Calculated properties

HSE06 hybrid DFT predicts that an isolated sheet of MoTeSe (remark: doubtful: this k-mesh is coarse for a metal) has a workfunction of 4.7 eV.

optB88-vdW gives an isolated sheet of 4H-niobium diselenide (5 layers thick) a workfunction of 5.8 eV. Experiment gives NbSe2 (P63/mmc) a work function of 5.9 eV.

SCAN gives a neutral Y-on-Al antisite in YAl2 (space group Fd-3m) (24-atom cell, Al-rich) (remark: doubtful: it includes the strain energy of another functional's geometry) a formation energy of 3.8 eV.

PET-OMat-S (machine-learned potential) predicts that hexagonal WAl₅ (space group P6₃22) has a formation enthalpy of -0.2 eV/atom.

DFT (PBEsol) predicts that the (11-20) rhombohedral sodium niobium oxide surface (space group R3c) (t_film = 8.2 Å) has a mean nearest-neighbour distance of 1.948 angstrom.

HSEsol gives the (11-20) surface of LuCuS2 (space group P3m1) (7.6 Å film) an ionisation energy of 5.5 eV.

DFT (PBEsol) gives In_{W} in a sheet of WSeTe (1/12 substitution) (remark: doubtful) a substitutional energy of 3.1 eV.

DFT (PBEsol) gives orthorhombic copper disulfide (space group Pnnm) an electronic density of states near the Fermi level (within about 0.2 eV) of 0.443 states/eV per atom.

HSE03 predicts that the (11-20) wurtzite cadmium telluride surface (space group P6₃mc) (t_film = 9.2 Å) has an ionisation energy of 5.8 eV. Experimentally, CdTe (F-43m) has an ionisation energy of 5.7 eV.

HSE06@PBE predicts that HgZnSSe (space group P3m1) has a calculated band gap of 1.2 eV.

r2SCAN meta-GGA predicts that the (010) surface of Sn3Ge3SeS2Te3 (space group Cm) (18.6 Å film) has a γ_surf of 0.3 J/m^2.

DFT (PBEsol) gives cubic Na₃AuO (space group Pm-3m) (remark: doubtful) a relative permittivity ε_r (electronic contribution, averaged over directions) of 6.582.

DFT (PBE) gives Zn_{Si} in trigonal vanadium disilicide (space group P3₁12) (1/18 substitution) an electronic density of states near the Fermi level (within about 0.4 eV) of 0.462 states/eV per atom.

PW91 predicts that tetragonal hafnia (remark: doubtful: it includes the strain energy of another functional's geometry) has a formation enthalpy of -3.6 eV/atom. Experiment gives HfO2 (phase not stated) a formation enthalpy of -271 kcal/mol (298 K).

r2SCAN+D3(BJ)-ATM gives the (100) tetragonal Sr₂ZrTiO₆ surface (space group I4/m) (t_film = 8.3 Å) a γ_surf of 1.4 J/m^2.

DFT (PBE) predicts that trigonal Al₆SbP₂As₃ (space group P31m) has a K_0 of 68 GPa.

r2SCAN+D4 predicts that the (010) monoclinic sodium hydrogen sulfide surface (space group P2₁/m) (t_film = 9.0 Å) has an electron affinity of 1.8 eV.

DFT (PBEsol) predicts that α-Al2O3 (space group R-3c) has a calculated widest DOS gap near the Fermi level E_F of 6.035 eV and a calculated E_gap (HOMO-LUMO) of 6.035 eV. When it is measured, the band gap is 8.8 eV (α (sapphire)).

r2SCAN meta-GGA gives the (010) monoclinic TiTaSi₄ surface (space group P2/c) (t_film = 8.6 Å) a workfunction of 4.2 eV.

PBE0 gives v_{O}[0] (next to 3 Al) in monoclinic Al₄SnO₈ (space group C2/m) (26-site supercell) a calculated widest DOS gap near the Fermi level E_F of 4.531 eV and a calculated E_gap (HOMO-LUMO) of 4.531 eV.

DFT (PBE) gives Se_{Cu}[0] in rhombohedral CuZnSe₂ (space group R3m) (28-site supercell) an electronic density of states near the Fermi level (within about 0.4 eV) of 0.419 states/eV per atom.

DFT (PBEsol) gives B_{Ge} (site 2 of 2) in orthorhombic GeSiO₄ (space group Pmmm) (1/6 substitution) a lattice parameter a of 2.747 angstrom, a cell parameter along the b axis of 6.147 angstrom, a length of lattice vector c of 6.111 angstrom, an avg. dopant–NN distance (6 neighbors) of 1.958 angstrom and a ΔV_atom/V_atom of -0.510 %.

SevenNet-0 (machine-learned potential) gives the (001) monoclinic Al₄SiO₈ surface (space group C2/m) (t_film = 14.8 Å) a γ_surf of 1.6 J/m^2.

r2SCAN meta-GGA gives olivine LiFeAsO4 (space group Pnma) (remark: not the ground state) a maximum atom-resolved spin moment of 3.411 Bohr magnetons.